With rev-vdW-DF2, we obtain for WMoS$_2$Te$_2$ (Cm, monoclinic) a formation energy of -0.55 eV/atom.
Calculations on Al$_3$AsPSb (C222$_1$, orthorhombic) with PET-OMat-S (machine-learned potential) yield a formation energy of -0.38 eV/atom.
When ZrN (Fm-3m) is measured, the bulk modulus is 248 GPa. Calculations on rock-salt ZrN (Fm-3m) with MACE-MPA-0 (machine-learned potential) yield a bulk modulus of 250 GPa.
With PBE0@PBE, we obtain for an ultrathin sheet of boron nitride (Fmm2, orthorhombic) (1 layer) an ionization potential of 7.02 eV.
Calculations on an ultrathin sheet of Ga$_2$TeSe (P3m1, trigonal) (3 layers) with revPBE+D3(BJ) yield an electron effective mass of 0.14 m_e.
With PET-OMat-S (machine-learned potential), we obtain for VSnSSe$_3$ (Cm, monoclinic) (remark: doubtful: it includes the strain energy of another functional's geometry) a formation energy of -0.44 eV/atom.
Calculations on zinc at the indium position (Zn$_{\mathrm{In}}$) (next to 1 As and 3 P) in In$_3$P$_2$As (P3m1, trigonal) (8.33% Zn) with PBEsol yield a lattice constant a of 4.155 Å, a lattice constant c of 10.27 Å, a mean distance from the doped site to its 4 nearest neighbours of 2.409 Å and a change in volume per atom of -2.243 %.
With PBE+D3(BJ), we obtain for Cd substituting for In in InGa3TeSe3 (P3m1) (1 in 4) a lattice constant a of 3.858 Å, a lattice constant c of 16.54 Å, a mean distance from the doped site to its 4 nearest neighbours of 2.753 Å and a change in volume per atom of -1.157 %.
Calculations on a (10-10) thin film of magnesium monoxide (about 14 Å thick) with LDA yield an electron affinity of 3.02 eV.
Calculations on an ultrathin sheet of VSnS$_4$ (C2/m, monoclinic) (1 layer) with PBE+D3(BJ) yield a density of states within about 0.2 eV of the Fermi level of 0.444 states/eV per atom, a spin polarisation near the Fermi level of 70.66 % and a largest spin moment on one atom of 0.823 μB.
With rev-vdW-DF2, we obtain for sulfur at the nitrogen position (S$_{\mathrm{N}}$) in tantalum(III) nitride (P6$_3$/mmc, hexagonal) (6.25% S) a density of states within about 0.4 eV of the Fermi level of 0.256 states/eV per atom.
With PBE, we obtain for a (001) slab of rock-salt indium mononitride (Fm-3m, cubic) (4.7 Å film) a mean distance to the nearest neighbour of 2.317 Å, a distance between the film's outermost nuclei of 2.337 Å and a shortest distance between two atoms of 2.317 Å.
With r2SCAN, we obtain for an ultrathin sheet of Ge$_2$SiH (with F for the outermost H) an ionization potential of 7.24 eV.
Experiment gives Fe0.5Ni0.5 (alloy, Fm-3m) an ordered moment of 2.54 μB (single crystal, for Fe, 300 K, disordered, neutron scattering). With PBEsol, we obtain for L10 NiFe (P4/mmm) a density of states within about 0.4 eV of the Fermi level of 0.803 states/eV per atom, a spin polarisation near the Fermi level of -28.01 % and a largest spin moment on one atom of 2.525 μB.
With PBEsol+D3(BJ), we obtain for fluorine at the oxygen position (F$_{\mathrm{O}}$) in SiGeN$_2$O (P2$_1$, monoclinic) (25% F) a net spin moment of the cell of 1 μB and a largest spin moment on one atom of 0.217 μB.
Calculations on a neutral Mg vacancy in KMgH3 (Pm-3m) (40-atom cell) with PBE (remark: doubtful: the moment doesn't fit the electron count, so bands are partly filled on this k-mesh) yield a theoretical widest gap near the Fermi level of 2.911 eV and a theoretical gap between filled and empty levels of 0.000 eV.
With PBEsol, we obtain for CrGe$_2$Se$_2$S (Immm, orthorhombic) a volume of 19.5 Å³/atom.
With PBEsol, we obtain for the (010) surface of GeSiO4 (Cmmm) (12.3 Å film) an ionization potential of 7.81 eV.
Experimentally, Cu2O (Pn-3m) has a volume of 12.96 Å³/atom (diffraction). With SevenNet-l3i5 (machine-learned potential), we obtain for cuprite (red copper oxide) a volume of 13.1 Å³/atom.
Calculations on a (010) slab of SiSn (Imm2, orthorhombic) (11.1 Å film, hydrogen-capped) with HSE06 yield an ionization potential of 4.96 eV.
Calculations on a (100) slab of TaNbP$_2$ (Imm2, orthorhombic) (8.3 Å film) with PBEsol yield a mean distance to the nearest neighbour of 2.461 Å, a distance between the film's outermost nuclei of 6.630 Å and a shortest distance between two atoms of 2.378 Å.
With rVV10, we obtain for SnMgTiTe$_4$ (R3m, rhombohedral) a theoretical band gap of 0.00 eV.
Calculations on copper at the iron position (Cu$_{\mathrm{Fe}}$) in FePt$_2$Ni (P4/mmm, tetragonal) (25% Cu) with PW91 yield a density of states within about 0.4 eV of the Fermi level of 0.858 states/eV per atom, a spin polarisation near the Fermi level of -33.52 %, a net spin moment of the cell of 15.19 μB and a largest spin moment on one atom of 3.177 μB.
With r2SCAN, we obtain for tin at the indium position (Sn$_{\mathrm{In}}$) in InAlPSb (P3m1, trigonal) (1 in 9) a substitution energy of 1.03 eV.